DFT results

Compound, Space group, System, Method, Remark, Result, experiment
Y3O4At, "P4/mmm, No. 123", at the lattice parameters of La3O4At, GGA-PBEsol, -, median energy of optical excitations 6.219 eV, -
VRuCoAl, P4mm, on the lattice of VRuCoGa, HSE, -, calculated band gap Eg 0.0 eV, -
Pt5Au, "Cmmm, No. 65", -, MACE-MPA-0 (machine-learned potential), -, E_f 0.0 eV per atom, -
V, Im-3m, -2% biaxial strain in the (111) plane, r²SCAN, -, lattice constant a 2.975 Å; calculated density 6.438 g/cm³; avg. NN distance rNN 2.547 Å; shortest center-to-vertex distance in the V coordination polyhedron 2.547 Å; maximum first-shell V–neighbour separation r_max 2.663 Å; lattice strain perpendicular to the (111) planes 3.053 %, "unstrained V (Im-3m): a = 3.026 Å (diffraction); unstrained V (bcc, Im-3m): density = 5.96 g/cm³ (293 K)"
CrMo4Ni, P3m1, -, BEEF-vdW, -, D(E) averaged from about 0.2 eV below to about 0.2 eV above EF 1.146 states/eV per atom; spin polarization ratio near the Fermi energy -7.56 %; maximum spin magnetic moment on a single atom 0.640 Bohr magnetons, -
NaUO3, "Pm-3m, No. 221", -, LDA+U, doubtful, hole conductivity effective mass (directional harmonic mean) 0.933 m₀, -
Ge5SnS5Se, "Pm, No. 6", -, GGA-PBEsol, -, calculated density 4.872 g/cm³; avg. NN distance rNN 2.581 Å; lattice constant a 6.657 Å; b 3.824 Å; unit cell dimension c 9.654 Å; angle between the a and c axes of the conventional cell 90.44 °, -
C10H12O8, "P-1, No. 2", under 1.5 GPa pressure, r²SCAN+D3(BJ), -, calculated min. direct gap 3.266 eV, -
Ca4ZnCu5Al2, Amm2, -, PET-OMAD-S (machine-learned potential), -, E_f -0.2 eV per atom, -
NbRuCo4, "F-43m, No. 216", "+1.5% equibiaxial strain in (111), other strain components zero", GGA-PBEsol, -, net spin moment 1.0 μB/atom, -
Pb3Zn3S2Se4, "P3m1, No. 156", at the lattice parameters of Hg3Zn3S2Se4, GGA-PBEsol, -, avg. NN distance rNN 2.479 Å; mean distance between the lead site and the 4 closest atoms 2.696 Å, -
Pd2AgCu3, "P4/mmm, No. 123", -, GGA-PBEsol, without LO-TO splitting, highest-frequency Γ mode without LO–TO splitting 222 cm-1, -